Simulation summary

SrNaP in P$\bar{6}$2m
functional: GW (G0W0 from PBE)
theoretical E$_{gap}$: 2.15 eV

CdPb$_{2}$S$_{2}$Se(10$\bar{1}$0) surface in P$\bar{3}$m1, 10.7 Å film
functional: PW91
theoretical E$_{gap}$: 0.62 eV

GeSb2Se4 in R3m, sheet, 1 layer
functional: revTPSS
remark: doubtful: the gap is so narrow that the bands may be crossed or inverted
theoretical E$_{gap}$: 0.09 eV

AgPtSr$_{2}$As$_{2}$(11$\bar{2}$0) surface in P$\bar{6}$m2, 4.3 Å film
functional: PBEsol
theoretical E$_{gap}$: 0.00 eV

ordered Al$_{1.5}$Ga$_{0.5}$O$_{3}$ in Cm
functional: PBE0@PBE
theoretical E$_{gap}$: 6.19 eV
observed: Al1.5Ga0.5O3 (alloy, R-3c): band gap = 7.88 eV (film, XPS energy-loss onset)

Bi2Te2Se in R-3m
functional: MS2
remark: doubtful: the gap is so narrow that the bands may be crossed or inverted
theoretical E$_{gap}$: 0.07 eV
observed: band gap = 0.3 eV (n-type)

ordered InP$_{0.5}$Sb$_{0.5}$(11$\bar{2}$0) surface in R3m, 8.7 Å film
functional: PBE
theoretical E$_{gap}$: 0.94 eV

orthorhombic perovskite TiCaO$_{3}$(001) surface, 8.0 Å film
functional: HSE06
theoretical E$_{gap}$: 3.83 eV
observed: bulk TiCaO3 (orthorhombic perovskite, Pnma): band gap = 3.46 eV

Ga$_{2}$Sc in Fd$\bar{3}$m
functional: LDA
theoretical E$_{gap}$: 0.00 eV

ordered SnS$_{0.5}$Se$_{0.5}$ in P2$_{1}$/m
functional: PBE0@PBE
theoretical E$_{gap}$: 1.50 eV

HfTa2C3 in P-3m1
functional: PBE
theoretical E$_{gap}$: 0.00 eV

TiCoCuAl in P4mm, (110) surface, 4.0 Å film
functional: RPBE
theoretical E$_{gap}$: 0.00 eV

VTiO$_{4}$(100) surface in I$\bar{4}$m2, 3.8 Å film
functional: r2SCAN
theoretical E$_{gap}$: 0.31 eV

Sc$_{2}$LuN$_{3}$(010) surface in Immm, 9.2 Å film
functional: PBEsol
remark: doubtful: the gap is so narrow that the bands may be crossed or inverted
theoretical E$_{gap}$: 0.10 eV

TaV in P21/m, (100) surface, 11.0 Å film
functional: PBE
theoretical E$_{gap}$: 0.00 eV

Ga$_{2}$In$_{3}$P$_{3}$As$_{2}$ in Imm2
functional: PBE0
theoretical E$_{gap}$: 2.01 eV